cubic PdIn₂ (Fm3̄m, no. 225)
functional: LDA
enthalpy of formation: -0.44 eV per atom

hexagonal BaIn₂O₄ (P6₃22, no. 182)
functional: HSE06
calculated smallest valence-to-conduction band gap at the same k-point: 2.872 eV
lab value: BaIn2O4 (monoclinic, P21/c): band gap 2.8 eV (powder, diffuse reflectance)

hexagonal Ti₄AuAsO₂ (P6̄m2, no. 187)
functional: MACE-MPA-0 (machine-learned potential)
remark: doubtful: it relaxed to a cell whose proportions differ from the given one's by over 8%
bulk modulus K: 158 GPa

rhombohedral NaAg₂ScCl₆ (R3̄, no. 148), -1% uniaxial deformation along [11̄00]
functional: r2SCAN
remark: without LO-TO splitting
highest Γ-point phonon frequency: 285 cm⁻¹